Calculated properties

Formula; Symmetry; Case; experiment; Functional; Remark; Result
Hg2Se3Sn4Te3; No. 6; -; -; SCAN+rVV10; -; median energy of the optical transitions 1.973 eV
BiLaNa2Te4; No. 10; neutral Bi_i defect, 32-atom host supercell; -; DFT-PBEsol; doubtful: the moment doesn't fit the electron count, so bands are partly filled on this k-mesh; "net spin moment of the cell 0.666 μB; largest spin moment on one atom 0.132 μB"
HfS2Se2Ti; No. 10; Al_Ti defect, 1 out of 4; -; r2SCAN+D3(BJ); -; substitution energy 2.11 eV
GeI3Tl; No. 62; neutral v_Tl defect, 40-atom cell, μi = μi(pure element); -; GAM; doubtful: it includes the strain energy of another functional's geometry; formation energy 1.59 eV
BiCeOS2; No. 129; -; -; DFT-HSE06; -; calculated band gap 0.00 eV
Mo2S3Se; No. 160; As_Se defect (site 1 of 2), 1 out of 6; Mo2S3Se (alloy, P63/mmc): optical gap = 1.79 eV (1 layer, photoluminescence); r2SCAN0; doubtful: the run may have ended in a false, metastable or unconverged electronic or spin state; "calculated widest gap near the Fermi level 0.677 eV; calculated gap between filled and empty levels 0.000 eV; net spin moment of the cell 0.500 μB; largest spin moment on one atom 0.148 μB"
chalcopyrite-type CuN2P; -; In_Cu defect, 1 out of 8; -; DFT-PBEsol; -; substitution energy 3.72 eV
NaCl-type CdS; -; Sb_Cd defect, Sb doping level: 25%; -; DFT-r2SCAN; -; "lattice constant a 5.530 Å; mean distance from the doped site to its 6 nearest neighbours 2.765 Å; change in volume per atom 4.284 %"
MgSe5Te2Zn6; No. 160; neutral v_Zn defect (site 2 of 6), 42-atom host supercell; -; BEEF-vdW; doubtful; "net spin moment of the cell 0.222 μB; largest spin moment on one atom 0.036 μB"
AlNb2Sc; No. 123; Zr_Sc defect, 1 out of 8; -; DFT-r2SCAN; -; density of states within about 0.4 eV of the Fermi level 0.819 states/eV per atom
AlBiS2; No. 166; (11-20) surface, 7.0 Å thick; -; DFT-PBEsol; -; ionization energy 4.65 eV
Se8TaZr3; -; isolated sheet; -; optPBE-vdW; -; density of states within about 0.4 eV of the Fermi level 0.360 states/eV per atom
CoNi2Sn4; No. 12; (110) surface, 11.3 Å thick; -; HSE03; -; density of states within about 0.2 eV of the Fermi level 0.436 states/eV per atom
AuGeLa; No. 187; (11-20) surface, 6.6 Å thick; -; DFT-HSE06; doubtful: it includes the strain energy of another functional's geometry; surface energy 1.16 J/m²
Al2Ga3NP4; -; (010)-cut slab, slab thickness of about 8 Å, indexed in the ordered cell, P atoms nearest the surface replaced with As; -; DFT-PBEsol; -; electron affinity 4.01 eV
Al5NbNi4; No. 123; neutral v_Nb defect, 40-atom host supercell; -; DFT-PBEsol; -; density of states within about 0.4 eV of the Fermi level 0.434 states/eV per atom
Ga8Se5Te3; No. 156; -; -; r2SCAN+rVV10; doubtful: it includes the strain energy of another functional's geometry; formation energy -0.54 eV per atom
Ca2Zn3Al; Cm; (010) surface, 4.5 Å film; -; DFT-r2SCAN; -; "mean distance to the nearest neighbour 2.697 Å; distance between the film's outermost nuclei 2.413 Å; shortest distance between two atoms 2.487 Å"
In2GeTe; I-42d; (110) surface, 4.5 Å film; -; DFT-HSE06; -; calculated band gap 1.78 eV
CdSnPAs; P1; Se substituting for P, 1 in 10; -; DFT-PBEsol; doubtful; substitution energy -0.12 eV
C2Ge5Si; No. 6; -; -; MACE-MPA-0 (machine-learned potential); doubtful: it relaxed to a cell whose proportions differ from the given one's by over 8%; formation energy 0.36 eV per atom
AsCdISr; No. 166; isolated sheet, thickness of 2 layers; -; r2SCAN+D3(BJ); -; hole mass (harmonic mean over directions) 0.256 m_e
beta-BiNbO4; -; Sr_Bi defect (6-fold site), Sr doping level: 25%; BiNbO4 (P-1): optical gap = 3.36 eV (at an unstated temperature, by diffuse reflectance, on a polycrystal); DFT-HSE06; -; "calculated widest gap near the Fermi level 2.365 eV; calculated gap between filled and empty levels 0.831 eV; net spin moment of the cell 1 μB; largest spin moment on one atom 0.198 μB"
Al2In6P5Sb3; No. 6; Ga_In defect (site 5 of 6), 1 out of 12; -; PET-OMat-S (machine-learned potential); -; substitution energy 0.04 eV